Computed values

* Pb4MgS3Se2 (No. 107), [100], [001] shear strain component = +4.5%: r²SCAN (remark: doubtful: the cells may differ in a second way, such as a distortion that only some of them made, so their differences needn't come from the stated change) calculated direct band gap 0.939 eV
* C8H10 (No. 14), under 2 GPa: PET-OMat-S+D3(BJ) (machine-learned potential) volume per atom 8 Å^3/atom; vs experiment: C8H10 (P21/c) at ambient pressure: volume = 9.18 Å³/atom (160 K, diffraction)
* Ba7Bi3S2 (No. 139): GGA-PBEsol ΔHf -1.2 eV atom⁻¹
* MgHg2Te3 (No. 9): WC calculated direct band gap 0.181 eV